Experiment gives unstrained Al5C3N (P63mc) a volume of 11.22 Å³/atom (diffraction). At the r2SCAN level, Al5C3N (P63mc) ((0001) in-plane biaxial strain of -1%) shows a V/N of 11.1 Å³ per atom.
In the lab, unstrained Al2O3 (C2/m) shows a volume of 9.37 Å³/atom (diffraction). At the r2SCAN level, theta-Al2O3 (-0.5% strain applied along the [010] axis) shows a V/N of 9.3 Å³ per atom.